First-principles data

compound	space group	case	experimental value	theory	remark	result
montroydite (mercuric oxide)	Pnma, no. 62	As substitutional on O (AsO), 1/16 substitution	undoped HgO (Pnma): band gap = 1.9 eV (powder)	M08-HX	-	calculated widest gap near the Fermi level 3.677 eV; calculated gap between filled and empty levels 3.677 eV; net spin moment of the cell 1 μB; largest spin moment on one atom 0.384 μB
K₂ScTlI₆	R3, no. 146	-	-	HSE	-	calculated widest gap near the Fermi level 3.160 eV; calculated gap between filled and empty levels 3.160 eV
AgCu₂PSe₄	I4̄2m, no. 121	-	-	r²SCAN	-	calculated widest gap near the Fermi level 0.548 eV; calculated gap between filled and empty levels 0.548 eV
Al₄NP₃	Cm, no. 8	O substitutional on N (ON), 16.7% O-doped	-	HSE	-	calculated widest gap near the Fermi level 1.394 eV; calculated gap between filled and empty levels 0.000 eV
NaSr₃RuO₆	R3̄c, no. 167	Mn substitutional on Ru (MnRu), 1/4 substitution	-	HSE	not the ground state	calculated widest gap near the Fermi level 2.286 eV; calculated gap between filled and empty levels 0.000 eV; net spin moment of the cell 11 μB; largest spin moment on one atom 2.842 μB
Cs₂AgCl₇	C2/m, no. 12	neutral Cl-site vacancy (VCl) (4-fold site), 30 atoms per supercell	-	HSE	doubtful: the run may have ended in a false, metastable or unconverged electronic or spin state	calculated widest gap near the Fermi level 1.227 eV; calculated gap between filled and empty levels 0.000 eV; largest spin moment on one atom 0.189 μB
Sb₆STe₈	Cm, no. 8	-	-	HSE06+D3(BJ)	-	calculated widest gap near the Fermi level 0.641 eV; calculated gap between filled and empty levels 0.641 eV
BeAl6P2As5	C2	middle pair	-	GGA-PBEsol	-	calculated widest gap near the Fermi level 1.108 eV; calculated gap between filled and empty levels 0.000 eV
SrPbTi2O6	C2/m	neutral Sr vacancy, 40-atom cell	Pb0.5Sr0.5TiO3 (alloy): optical gap = 3.55 eV (film)	DD-r2SCANH	-	calculated widest gap near the Fermi level 3.107 eV; calculated gap between filled and empty levels 3.107 eV
YAB (YAl₃B₄O₁₂)	-	Ga substitutional on Al (GaAl), 1/6 substitution	undoped YAl3B4O12 (R32): optical gap = 7.29 eV (vacuum-ultraviolet transmission cutoff)	r2SCAN+rVV10	doubtful: the cell isn't fully relaxed	calculated widest gap near the Fermi level 5.987 eV; calculated gap between filled and empty levels 5.987 eV
TiSi₂C₃	Cm, no. 8	Bi substitutional on Si (BiSi) (site 1 of 4), 1/16 substitution	-	DFT-LDA	-	calculated widest gap near the Fermi level 1.461 eV; calculated gap between filled and empty levels 0.000 eV
MgZn₇S₇Te	P1, no. 1	-	-	HSE	-	calculated widest gap near the Fermi level 2.127 eV; calculated gap between filled and empty levels 2.127 eV